Calculated properties

Calculations on trigonal CoRhAs₂ (P3̄m1) with RPA@r²SCAN yield an energy relative to the P21/m phase of 61.10 meV per atom.

With r²SCAN, we obtain for cassiterite (tin dioxide) ((100)-plane biaxial strain: -1.5%) a theoretical Eg (direct) of 1.921 eV. In experiments on unstrained SnO2 (P42/mnm), the band gap is 3.6 eV (bulk).

With LDA, we obtain for rhombohedral Ca₂NCl (calcium nitride chloride) (R3̄m) ([11̄00], [112̄0] shear strain component = +4.5%) a ΔE vs. the undeformed cell of 5.838 meV per atom and a stress in shear of 2.315 GPa.

Calculations on monoclinic Cd₄HgTe₂Se₃ (Cm) ((100)-plane biaxial strain: +3%) with B1WC (remark: doubtful) yield a theoretical Eg (direct) of 0.442 eV.

With BEEF-vdW, we obtain for CaCo5 (P6/mmm) a heat of formation of 0.09 eV per atom.

Calculations on monoclinic V₁₀Ru (C2/m) ((001)-plane biaxial strain: +2%) with r²SCAN yield an atomic volume of 13.3 Å³ per atom.

With HSE06, we obtain for Ni2Te (P63/mmc) an atomic volume of 15.3 Å³ per atom.

Calculations on tetragonal LaAsSb (P4/nmm) with GGA-PBEsol yield a heat of formation of -0.92 eV per atom.

With LDA, we obtain for rhombohedral LiFeHfSnO₆ (R3) (remark: not the ground state) a net magnetization of 0.50 Bohr magnetons per atom.

Calculations on rhombohedral SrGeF₆ (strontium hexafluorogermanate) (R3̄m) with SCAN (remark: doubtful: it includes the strain energy of another functional's geometry) yield a heat of formation of -3.32 eV per atom.

With TASK, we obtain for trigonal V₂Re₂STe₇ (P3m1) a net magnetization of 0.34 Bohr magnetons per atom.

With HISS, we obtain for tetragonal Ta₄Pd (I4/m) an electronic density of states near the Fermi level (within about 0.2 eV) of 0.607 states/eV per atom.

Calculations on zinc-blende SiGe (-3.6% uniaxial strain parallel to [001]) with HSE06 yield a theoretical band gap of 0.54 eV. Measurements on Si0.5Ge0.5 (alloy, amorphous) find an optical gap of 1.45 eV (film, hydrogenated a-Si,Ge:H, about 50 at.% Ge, glow discharge, Tauc plot).

Calculations on trigonal Ga₆TeSe₂S₃ (P3m1) with SCAN+rVV10 yield a theoretical band gap of 0.23 eV.

With TASK, we obtain for tetragonal LiCd₂GaSe₄ (I4̄2m) a theoretical Eg (direct) of 2.771 eV.

Calculations on cubic CrFe₂Al (F4̄3m) with GGA-PBEsol (remark: doubtful) yield a lowest q = 0 optical phonon frequency ν_opt (minus sign if imaginary) of 220.6 cm-1.

With GGA-PBEsol, we obtain for TaSiP (P4/nmm) a C33 of 433.2 GPa, a C44 of 81.47 GPa, a Poisson's ratio (Hill) of 0.253, a vL (polycrystal) of 6.168 km s⁻¹, a speed of sound (shear waves, polycrystal) of 3.546 km s⁻¹ and a Debye temperature from elastic constants of 477.2 K.

With HSE06+D3(BJ), we obtain for Pt2PdSe6 (P-31c) (remark: doubtful: it includes the strain energy of another functional's geometry) a total energy minus that of the P3̄1m configuration in which 67% of pairs are unlike of 3.801 meV per atom.

Calculations on tetragonal MgCd₂HgS₄ (I4̄2m) with GGA-PBEsol yield a lowest q = 0 optical phonon frequency ν_opt (minus sign if imaginary) of 41.25 cm-1, an absorption edge at α = 10 μm⁻¹ of 2.609 eV, a reflectance (589 nm) of 22.36 %, a RI at 589 nm of 2.760, an imaginary part of the refractive index at 589 nm of 0.284 and a RI at 193 nm of 2.112.

With HSE06, we obtain for BiNbO4 (P-1) (+0.5% biaxial strain in the (010) plane) a theoretical Eg (direct) of 3.881 eV. When unstrained BiNbO4 (P-1) is measured, the band gap is 3.36 eV (powder, diffuse reflectance).

Calculations on MnCo2Pt9 (P4/mmm) with r²SCAN yield a lowest q = 0 optical phonon frequency ν_opt (minus sign if imaginary) of 61.81 cm-1.

With HSE06, we obtain for tetragonal Nb₂Co₂SiGe (P4̄m2) (-2.4% uniaxial strain parallel to [001]) a theoretical band gap of 1.54 eV.

Calculations on rhombohedral Ga₆AlP₆As (R3m) (under 2 GPa) with HSE06 yield an a of 3.854 Å, a unit-cell parameter c of 66.08 Å, a ρ_calc of 4.138 g cm⁻³, a mean nearest-neighbour distance of 2.353 Å, a min. P–1NN distance of 2.344 Å and a first-shell P bond distance (max.) of 2.356 Å.

With r²SCAN, we obtain for ZrCrPt6 (P4/mmm) a heat of formation of -0.72 eV per atom.

With GGA-PBEsol, we obtain for AlB2-type hafnium diboride (+1% uniaxial strain parallel to [0001]) an electronic density of states near the Fermi level (within about 0.2 eV) of 0.102 states/eV per atom, a ΔE vs. the undeformed cell of 1.224 meV per atom and a uniaxial stress σ (positive in tension) of 4.285 GPa.

Calculations on orthorhombic VMnIrRh (Pmmm) ((001)-plane biaxial strain: +4.5%) with r²SCAN (remark: doubtful) yield a net magnetization of 0.54 Bohr magnetons per atom.

Calculations on monoclinic C₄H₄N₆S₂ (C2/c) (under 8 GPa) with HSE06+D3(BJ) (remark: doubtful: the cell isn't fully relaxed) yield a theoretical Eg (direct) of 4.713 eV and a hole eff. mass (directional harmonic avg.) of 1.826 m0.

Calculations on tetragonal RuIr₈ (I4/mmm) with MACE-MPA-0 (machine-learned potential) yield a heat of formation of -0.02 eV per atom.

Calculations on monoclinic InB₃NP₃ (Pm) (cell parameters taken from GaB₃NP₃) with GGA-PBEsol yield a theoretical band gap of 0.00 eV.

With r²SCAN, we obtain for trigonal Sr₃NiBi₂O₉ (P3̄m1) a ρ_calc of 7.092 g cm⁻³, a mean nearest-neighbour distance of 2.173 Å, an a of 5.778 Å, a unit-cell parameter c of 7.154 Å and a ⟨dNN⟩ (Bi site, 6-fold coordination) of 2.116 Å.

Calculations on orthorhombic lutetium nickelate ([010], [100] shear strain component = +2.25%) with r²SCAN yield a net magnetization of 0.20 Bohr magnetons per atom.

With GGA-PBEsol, we obtain for monoclinic Mn₂Hf₃Si₄ (C2/m) (+2.25% biaxial (001) strain at constant perpendicular cell length) an electronic density of states near the Fermi level (within about 0.2 eV) of 0.582 states/eV per atom, a ΔE vs. the undeformed cell of 18.50 meV per atom and an avg. in-plane stress (+ = tension) of 8.412 GPa.